SiS2, Cl substituting for S in a sheet, 1 in 24 / r2SCAN+D3(BJ) / work function: 3.67 eV
trirutile MgTa2O6 / MACE-MPA-0 (machine-learned potential) / E_form: -3.05 eV atom⁻¹
rhombohedral ordered Hf0.25Ti0.75N in R-3m / DFT (PBE) / a-axis lattice constant: 3.069 angstrom / c lattice constant: 29.86 angstrom
monoclinic InSe in C2/m, sheet, 2 layers / r2SCAN+D4 / conduction band minimum below the vacuum level: 3.80 eV; vs expt.: InSe (layered, R3m): electron affinity = 4.45 eV (few layers)
ordered Mo0.75W0.25SSe, two-dimensional crystal / HSE06@PBE (remark: doubtful) / ionization potential: 6.07 eV
trigonal ordered Hf0.5Ti0.5SSe in P-3m1, neutral interstitial H, 24-atom cell, from the pure elements / PBE+D3(BJ) / formation enthalpy: 0.20 eV
Sn3SiS8 in C2 / DFT (PBE) / conduction-band effective mass: 0.45 mₑ
hexagonal Na1 P1 Sn1 (11-20) in P6_3mc, 9.8 Å film / TPSS (remark: doubtful: it includes the strain energy of another functional's geometry) / specific surface energy: 0.61 J/m^2
Zr3TiPd4Sn4 in P-43m / DFT (PBEsol) / computed Eg: 0.50 eV
In, (110) slab, about 15 Å thick, with Sb for the outermost In / DFT (r2SCAN) / DOS near EF (about ±0.2 eV): 0.544 states/eV per atom
triclinic H4 Li4 O10 S1 Se1 in P1 / DFT (PBEsol) / mean nearest-neighbour (NN) distance of sulfur for a coordination number of 4: 1.490 angstrom
monoclinic ordered Hf0.25Zr0.25Ti0.5O2 in P2 / SCAN (remark: doubtful: it includes the strain energy of another functional's geometry) / E_form: -3.60 eV atom⁻¹
hexagonal Al1 Ni1 Zr1 in P-62m / DFT (PBEsol) / a-axis lattice constant: 6.814 angstrom / c lattice constant: 3.487 angstrom / calculated density: 6.285 g cm⁻³ / mean nearest-neighbor separation: 2.560 angstrom / minimum atomic pair distance r_min: 2.431 angstrom; vs expt.: a = 6.915 Å (X-ray diffraction)
tetragonal Li3 P1 Se4 (100) in I-42m, 6.0 Å film / DFT (PBE) / ionization potential: 5.21 eV
rhombohedral Ge1 I2 La1 Y1 in R3m / DFT-LDA / Hill-averaged shear modulus GH: 16.20 GPa / Hill-averaged Young's modulus: 40.63 GPa / elastic constant C11: 69.57 GPa / elastic constant C12: 19.70 GPa / elastic constant C13: 12.70 GPa
trigonal Mo1 Se1 Te1 in P-3m1, two-dimensional crystal, 1 layer / DFT-LDA (remark: doubtful) / conduction band minimum below the vacuum level: 3.75 eV
Cr1 Ge1 Te3, two-dimensional crystal / HSEsol / ionization potential: 5.25 eV
monoclinic C3 Nb4 Ta2 (100) in C2/m, 8.1 Å film / DFT (r2SCAN) / DOS near EF (about ±0.2 eV): 0.812 states/eV per atom
orthorhombic Mn3 Sn2 Ta1 V2 in Amm2 / DFT (PBEsol) / calculated density: 9.714 g cm⁻³ / mean nearest-neighbor separation: 2.568 angstrom / a-axis lattice constant: 4.381 angstrom / b lattice parameter: 5.851 angstrom / c lattice constant: 9.137 angstrom / mean nearest-neighbour (NN) distance of vanadium for a coordination number of 12: 2.755 angstrom
trigonal Pt3 S3 Se7 Zr2 in P3m1, As substituting for Se (site 7 of 7), 14.3% As / PBE+D3(BJ) / DOS near EF (about ±0.4 eV): 0.251 states/eV per atom
Ni1 Ru1, (101) slab, about 8 Å thick ({111} on the underlying cubic axes), with Ag for the outermost Ni / DFT (PBE) / work function: 4.52 eV
CaN2 in I4/mmm, (100) surface, 5.3 Å film / DFT (PBEsol) / work function: 2.62 eV
rhombohedral Al4 Cu1 Pt1 in R-3m / DFT (PBEsol) / E_form: -0.53 eV atom⁻¹
monoclinic ordered AlP0.5Sb0.5 (010) in Cm, 4.1 Å film / DFT (PBE) / specific surface energy: 0.50 J/m^2
tetragonal ordered In0.8Ga0.2Sb (100) in I-4m2, 4.6 Å film / DFT (PBE) / conduction band minimum below the vacuum level: 4.02 eV
orthorhombic Bi1 Cu1 S2 (100) in Pnma, 15.4 Å film / DFT (PBEsol) / mean nearest-neighbor separation: 2.358 angstrom / film thickness measured between the outermost atomic centers: 14.04 angstrom / minimum atomic pair distance r_min: 2.219 angstrom
monoclinic ordered GeS0.5Se0.5 in P2_1/m / DFT (PBE) / hole effective mass (harmonic mean over directions): 0.470 mₑ
cubic Mo1 Si1 (001) in P2_13, 4.8 Å film / DFT (PBEsol) / mean nearest-neighbor separation: 2.454 angstrom / film thickness measured between the outermost atomic centers: 2.962 angstrom / minimum atomic pair distance r_min: 2.450 angstrom
monoclinic Ir1 Pt1 Si2 (001) in P2_1/m, 12.2 Å film / DFT (PBE) / mean nearest-neighbor separation: 2.409 angstrom / film thickness measured between the outermost atomic centers: 10.75 angstrom / minimum atomic pair distance r_min: 2.391 angstrom
rhombohedral Al1 Ga1 O3 (0001) in R-3, 8.9 Å film / DFT (PBE) / ionization potential: 6.55 eV
layered LiMoO2 in R-3m, (11-20) surface, 4.1 Å film / DFT-LDA (remark: doubtful: it includes the strain energy of another functional's geometry) / specific surface energy: 2.28 J/m^2
Sn4SSeTe2 in P-1 / MACE-MPA-0 (machine-learned potential) / volume per atom: 29.5 A^3/atom